At the r2SCAN meta-GGA level, NbZrAs [I4/mmm, no. 139] (-0.8% biaxial strain parallel to (001)) shows a mean atomic volume of 18.3 A^3/atom.
According to DFT (PBEsol), AgSrTeCl [P4/nmm, no. 129] has a mean atomic volume of 25.5 A^3/atom.
At the DFT-LDA level, CuNiTe [F-43m, no. 216] (-2% biaxial strain parallel to (001)) shows a mean atomic volume of 15.8 A^3/atom.
According to WC, InCu₂BSe₄ [I-4, no. 82] has a mean atomic volume of 20.2 A^3/atom.
At the PBEsol+D3 level, InZnAsSe [R3m, no. 160] (+1% biaxial strain parallel to (0001)) shows a mean atomic volume of 25.6 A^3/atom.
At the r²SCAN-L level, In₂Mg₂ScBa [P-3m1, no. 164] shows a mean atomic volume of 28.6 A^3/atom.
According to r2SCAN meta-GGA, Cu5Sn [C2] has a mean atomic volume of 13.1 A^3/atom.
At the AM05+SOC level, RuTa₃ [Fm-3m, no. 225] shows a mean atomic volume of 16.3 A^3/atom.
Experiment gives PbHfO3 (Pbam) a volume of 14.10 Å³/atom (100 K, diffraction). According to vdW-DF-C09, PbHfO₃ (lead hafnium oxide) [R3c, no. 161] has a mean atomic volume of 13.9 A^3/atom.
At the SG4 level, Cs2KTl3I6 [Cm] shows a mean atomic volume of 46.7 A^3/atom.
According to vdW-DF-C09, CuPtSr [P-6m2, no. 187] has a mean atomic volume of 21.9 A^3/atom.
According to SevenNet-0 (machine-learned potential), Nb₂Cu₄TlKS₈ [Pm, no. 6] has a mean atomic volume of 24.5 A^3/atom.